First-principles data

According to SevenNet-l3i5 (machine-learned potential), Y4AuAsSe2 (space group P2/m) (-0.8% uniaxial strain along [010]) has a volume of 25.2 Å³ per atom.
At the r²SCAN+SOC level, LaSn (space group Cmcm) (+3% shear strain between [100] and [010]) shows a density of states within about 0.2 eV of the Fermi level of 0.750 states/eV per atom and a mean Fermi velocity of 3.451 10⁵ m/s.
According to r²SCAN+rVV10, TaNb2Si6 (space group C222) has a volume of 14.4 Å³ per atom.
At the r2SCAN level, TiV2N (space group P4/nmm, #129) shows a bulk modulus of 227 GPa.
At the HSE06 level, theta-alumina (space group C2/m, #12) ([100] axis strained by +3.6%, remaining dimensions unchanged) shows a calculated band gap of 6.28 eV. As measured, unstrained Al2O3 (θ, C2/m) has a band gap of 7.4 eV.
At the LDA level, hexachlorobenzene (C6Cl6) (-0.5% (100) biaxial strain) shows a hole mass (harmonic mean over directions) of 3.402 m_e.
At the MACE-MPA-0 (machine-learned potential) level, BaNiCu2 (space group R3m, #160) (-2% (0001) biaxial strain) shows an energy relative to the unstrained cell of 9.083 meV/atom and a mean in-plane stress, positive in tension of -3.465 GPa.
At the PBEsol level, Hf8Ru3Zn (space group P4/mmm, #123) (remark: doubtful) shows a lattice constant c of 21.21 Å.
At the PBEsol level, CsCl-type neptunium monoselenide (remark: without LO-TO splitting) shows a highest zone-center phonon frequency of 143 cm⁻¹.
According to r²SCAN0, andalusite (Al2SiO5) (P = 16 GPa) has a calculated band gap of 8.29 eV. As measured, Al2SiO5 (andalusite, Pnnm) at ambient pressure has a band gap of 9.2 eV (300 K, normal-incidence specular reflectance).
At the EAM (force field) level, Co2Ni7 (space group P-31m, #162) (remark: without LO-TO splitting) shows a highest zone-center phonon frequency of 278 cm⁻¹.
At the HSE06 level, rock-salt YN (space group Fm-3m) (+1.6% biaxial strain in the (110) plane, other dimensions held) shows a calculated smallest direct gap of 1.578 eV, an energy relative to the unstrained cell of 9.400 meV/atom and a mean in-plane stress, positive in tension of 6.452 GPa. As measured, unstrained YN (Fm-3m) has a smallest direct gap of 1.45 eV (powder, optical absorption edge).
According to rev-vdW-DF2, GeSiC2 (space group R3m) (at 3 GPa) has a density of states within about 0.2 eV of the Fermi level of 0.171 states/eV per atom.
According to PBEsol, MnC4N6 (space group P42/mnm) (remark: not the ground state) has a lowest optical phonon at the zone centre (negative if imaginary) of 33.53 cm⁻¹.
According to GAM, CaAgBi (space group P-6m2, #187) (constrained to the CaAgSb lattice) (remark: doubtful: it relaxed to a cell whose proportions differ from the given one's by over 8%) has a density of states within about 0.2 eV of the Fermi level of 0.315 states/eV per atom.
According to EAM (force field), TaMo6 (space group R-3m, #166) (remark: without LO-TO splitting) has a highest zone-center phonon frequency of 248 cm⁻¹.
According to CHGNet 0.3.0 (machine-learned potential), AgGe2Te3 (space group C2/c, #15) (-1% (010) biaxial strain) has an energy relative to the unstrained cell of 0.459 meV/atom and a mean in-plane stress, positive in tension of -0.266 GPa.
According to HSE06, Ba2NbO4 (space group I4/mmm) (remark: doubtful: it includes the strain energy of another functional's geometry) has a formation energy of -2.87 eV per atom.
At the r²SCAN-L level, CdMg4S2Se3 (space group I-4m2, #119) shows a formation energy of -1.32 eV per atom.
At the EAM (force field) level, TaNi7 (space group I4/mmm, #139) shows an elastic constant C44 of 117.3 GPa, a Poisson's ratio (Hill average) of 0.304, a longitudinal speed of sound in a polycrystal of 5.399 km/s, a transverse speed of sound in a polycrystal of 2.865 km/s and an elastic Debye temperature of 423.5 K.
According to r2SCAN, BaAu (space group Pnma, #62) (uniaxial strain ∥ [010]: +0.75%) has a lattice constant a of 8.323 Å, a lattice constant b of 5.032 Å, a lattice constant c of 6.388 Å, a density of 8.300 g/cm³, a mean distance to the nearest neighbour of 3.275 Å and a shortest distance from Ba to its first shell of neighbours of 3.405 Å. In the lab, BaAu (Pnma) shows a = 8.331, b = 4.931, c = 6.393 Å (diffraction, on the paper's own axes).
At the r2SCAN level, Cu2NiAl2B2 (space group Cmmm) shows a density of states within about 0.2 eV of the Fermi level of 0.285 states/eV per atom.
At the r2SCAN level, wurtzite zinc selenide (space group P63mc, #186) (uniaxial strain ∥ [11-20]: +1.5%) shows a hole mass (harmonic mean over directions) of 0.357 m_e, an energy relative to the unstrained cell of 1.249 meV/atom and a uniaxial stress, positive in tension of 1.166 GPa. When unstrained ZnSe (zincblende, F-43m) is measured, the hole mass is 0.6 m_e.
At the r2SCAN level, Cs2MgClI3 (space group Immm) shows a volume of 41.9 Å³ per atom.
According to MACE-MPA-0+D3(BJ) (machine-learned potential), C3H7NO2Se (space group P212121, #19) has a shear modulus (Hill average) of 11.10 GPa, a Young's modulus (Hill average) of 28.92 GPa and a Poisson's ratio (Hill average) of 0.303.
At the r2SCAN level, SrPtBr6 (space group R-3, #148) shows an elastic constant C13 of 18.11 GPa, an elastic constant C33 of 42.44 GPa, an elastic constant C44 of 12.76 GPa, a Poisson's ratio (Hill average) of 0.320, a longitudinal speed of sound in a polycrystal of 2.695 km/s and a transverse speed of sound in a polycrystal of 1.385 km/s.
According to r2SCAN, Nb2MoAl (space group Fm-3m) has a volume of 16.8 Å³ per atom.
According to rev-vdW-DF2, Hf2ZrSe6 (space group R-3) has a calculated band gap of 0.28 eV.
At the r2SCAN level, B2 HfRu (space group Pm-3m) (-1.5% uniaxial strain along [111]) shows a volume of 16.7 Å³ per atom. As measured, unstrained HfRu (Pm-3m) has a volume of 16.77 Å³/atom (diffraction).
At the HSE06 level, Y3NbO7 (space group Cmcm, #63) (+2.4% (001) biaxial strain, out-of-plane dimension fixed) shows a calculated smallest direct gap of 4.608 eV, a hole mass (harmonic mean over directions) of 1.764 m_e, an energy relative to the unstrained cell of 14.90 meV/atom and a mean in-plane stress, positive in tension of 7.191 GPa.
According to r²SCAN+rVV10, Zr2HfS2Se4 (space group P3m1, #156) (+1.5% (0001) biaxial strain, out-of-plane dimension fixed) has an onset of strong absorption (10 per μm) of 1.740 eV, a reflectance at 589 nm of 40.89 %, a refractive index at 589 nm of 4.006, an extinction coefficient at 589 nm of 1.431, a refractive index at 193 nm of 1.764 and an extinction coefficient at 193 nm of 2.062.
According to AK13, Mg2Sn2PAs3 (space group Pm) has a calculated band gap of 0.52 eV.